Calculated properties

According to G₀W₀@PBE, Na2Zn3(SeO3)4 (space group C2/c) (on the r2SCAN structure) has a computed bandgap energy of 6.06 eV. Measurements on KF (Fm-3m) find a volume of 19.11 Å³/atom (diffraction). According to GGA-PBEsol, KF (potassium fluoride) (space group Fm-3m) has a volume of 18.7 Å^3/atom.